{"formula": "InGa7Te4S4", "sg": "P3m1", "xc": "r2SCAN+D3(BJ)", "lattice parameter a [Å]": 3.864, "lattice parameter c [Å]": 32.76}
{"formula": "Fe2AlSi", "sg": "P4/mmm, No. 123", "case": "point defect Co_Fe, sublattice concentration 1/16", "xc": "DFT-PBEsol", "D(E) averaged from about 0.4 eV below to about 0.4 eV above E_F [states/eV per atom]": 0.807}
{"formula": "B2 cobalt monoaluminide", "sg": "Pm-3m, No. 221", "case": "point defect Cd_Co, sublattice concentration 1/16", "xc": "DFT-PBEsol", "D(E) averaged from about 0.4 eV below to about 0.4 eV above E_F [states/eV per atom]": 0.554, "DOS spin polarization near E_F [%]": 4.24, "total magnetic moment per cell [μB]": 1.042, "maximum site-projected spin moment [μB]": 0.114}
{"formula": "L21 MnCo2Si", "xc": "PBEsol+DMFT", "max. long-lived d moment (PM state) [μB]": 3.306, "largest instantaneous d-electron local moment [μB]": 3.503}
{"formula": "PdNi4Cu4", "sg": "I4/mmm, No. 139", "xc": "PBEsol+DMFT", "max. long-lived d moment (PM state) [μB]": 0.330, "largest instantaneous d-electron local moment [μB]": 1.012, "effective mass enhancement": 2.220}
{"formula": "BaH2TeO2F4", "sg": "Pmn21", "case": "(100) surface, 16.4 Å film", "xc": "DFT-PBEsol", "ionisation energy [eV]": 7.0}
{"formula": "Pt3Au2", "sg": "P-3m1, No. 164", "case": "point defect Cd_Au, sublattice concentration 1/14", "xc": "DFT (LDA)", "D(E) averaged from about 0.4 eV below to about 0.4 eV above E_F [states/eV per atom]": 0.944}
{"formula": "2H-YCuO2", "case": "point defect Si_Cu, 25% Si doping", "xc": "DFT-HSE06", "calculated largest energy gap near the Fermi level [eV]": 0.642, "calculated highest occupied to lowest unoccupied eigenvalue gap [eV]": 0.000, "lab value": "undoped YCuO2 (phase not stated): optical gap = 3.5 eV"}
{"formula": "ZnTe", "sg": "P6422", "case": "Cr substituting for Zn, 1 in 12", "xc": "DFT-r2SCAN", "total magnetic moment per cell [μB]": 4, "maximum site-projected spin moment [μB]": 3.859}
{"formula": "Ta8VCrC8", "sg": "P4/m, No. 83", "xc": "GAM", "total magnetic moment per atom [Bohr magnetons per atom]": 0.1}
{"formula": "ScNi2Al2", "sg": "P4/nmm", "case": "Lu substituting for Sc, 1 in 8", "xc": "r2SCAN+SOC", "D(E) averaged from about 0.4 eV below to about 0.4 eV above E_F [states/eV per atom]": 0.626}
{"formula": "AgInSeTe(11-20) surface", "sg": "R3m, No. 160", "case": "8.9 Å thick film", "xc": "DFT-HSE06", "ionisation energy [eV]": 5.6}
{"formula": "PtAgO2(010) surface", "sg": "C2/m, No. 12", "case": "7.7 Å thick film", "xc": "DFT-r2SCAN", "calculated band gap [eV]": 0.0}
{"formula": "lanthanum platinum borocarbide (LaPt2B2C)", "sg": "I4/mmm, No. 139", "case": "(100) slab, 3.8 Å thick film", "xc": "DFT-HSE06", "vacuum work function [eV]": 3.9}
{"formula": "BaPtNiAl5", "sg": "Imm2", "case": "(100) surface, 6.2 Å film", "xc": "DFT-PBEsol", "D(E) averaged from about 0.2 eV below to about 0.2 eV above E_F [states/eV per atom]": 0.608}
{"formula": "diarsenic tritelluride (As2Te3)", "case": "point defect Cl_Te (3-fold site) in a sheet, 8.33% Cl doping", "xc": "DFT-HSE06", "calculated highest occupied to lowest unoccupied eigenvalue gap [eV]": 0.000}
{"formula": "BaCa2MgSi2O8", "sg": "P-3, No. 147", "case": "point defect S_O (4-fold site), 12.5% S doping", "xc": "HSE03", "calculated largest energy gap near the Fermi level [eV]": 5.586, "calculated highest occupied to lowest unoccupied eigenvalue gap [eV]": 5.586}
{"formula": "Zr2Rh3Ni3", "sg": "Pmmm, No. 47", "xc": "PET-OMat-S (machine-learned potential)", "volume per atom [Å³ per atom]": 14}
{"formula": "GeSi7", "sg": "R-3m, No. 166", "case": "point defect As_Si (next to 6 Si), sublattice concentration 1/28", "xc": "GFN1-xTB (tight binding)", "D(E) averaged from about 0.4 eV below to about 0.4 eV above E_F [states/eV per atom]": 0.709}
{"formula": "Ti4Mn2FePd", "sg": "I-4m2", "xc": "DFT-PBEsol", "volume per atom [Å³ per atom]": 13}
{"formula": "TaWN", "sg": "P4/nmm, No. 129", "xc": "HISS", "D(E) averaged from about 0.4 eV below to about 0.4 eV above E_F [states/eV per atom]": 0.215}
{"formula": "TiCo4Cu", "sg": "F-43m, No. 216", "case": "neutral point defect Va_Cu, 24-atom supercell, elemental reference states", "xc": "DFT-r2SCAN", "remark": "doubtful", "defect formation enthalpy ΔH_f [eV]": 1.9}
{"formula": "La12InSn3", "sg": "P4/mmm", "case": "As substituting for Sn (site 1 of 2), 1 in 6", "xc": "vdW-DF2", "remark": "doubtful: it includes the strain energy of another functional's geometry", "ΔE_sub [eV]": -0.1}
{"formula": "PbSnO3", "sg": "C2/c", "case": "neutral Pb-on-Sn antisite (site 1 of 2), 40-atom cell", "xc": "PBEsol0", "calculated largest energy gap near the Fermi level [eV]": 3.128, "calculated highest occupied to lowest unoccupied eigenvalue gap [eV]": 3.128, "lab value": "undoped PbSnO3 (Fd-3m): band gap = 2.8 eV (powder, UV-vis diffuse reflectance)"}
{"formula": "Ga2TeS", "case": "neutral point defect Va_Ga (next to 1 Ga and 3 S) in a sheet, 48-atom supercell, elemental reference states", "xc": "DFT (LDA)", "remark": "doubtful: it includes the strain energy of another functional's geometry", "defect formation enthalpy ΔH_f [eV]": 2.7}
{"formula": "Li2CeN2", "sg": "P-3m1, No. 164", "case": "point defect S_N, sublattice concentration 1/12", "xc": "HLE17", "total magnetic moment per cell [μB]": 1, "maximum site-projected spin moment [μB]": 0.511}
{"formula": "FeAuSb4(010) surface", "sg": "P21/c, No. 14", "case": "12.8 Å thick film", "xc": "DFT-r2SCAN", "D(E) averaged from about 0.2 eV below to about 0.2 eV above E_F [states/eV per atom]": 0.366, "DOS spin polarization near E_F [%]": 6.03, "maximum site-projected spin moment [μB]": 2.033}
{"formula": "MgYPt2Si2", "sg": "P-3m1", "case": "(11-20) surface, 6.3 Å film", "xc": "DFT-r2SCAN", "mean nearest-neighbour distance [Å]": 2.559, "film thickness t from the outermost nuclear positions [Å]": 4.646, "shortest interatomic distance [Å]": 2.399}
{"formula": "CaHfIr(100) surface", "sg": "P4/nmm, No. 129", "case": "4.5 Å thick film", "xc": "DFT-PBEsol", "remark": "doubtful", "D(E) averaged from about 0.2 eV below to about 0.2 eV above E_F [states/eV per atom]": 0.807}
{"formula": "Ni2AlP(010) surface", "sg": "P21/c, No. 14", "case": "8.2 Å thick film", "xc": "DFT-PBEsol", "surface energy σ [J/m^2]": 1.7}
{"formula": "Hf2PtSe3Te3", "case": "point defect Br_Se (site 2 of 3) in a sheet, sublattice concentration 1/9", "xc": "DFT-PBEsol", "remark": "doubtful", "ΔE_sub [eV]": -0.7}
{"formula": "Nb9Mo7", "sg": "Pm-3m, No. 221", "case": "point defect W_Nb (next to 8 Nb), sublattice concentration 1/18", "xc": "r2SCAN+SOC", "remark": "doubtful: it includes the strain energy of another functional's geometry", "ΔE_sub [eV]": 0.0}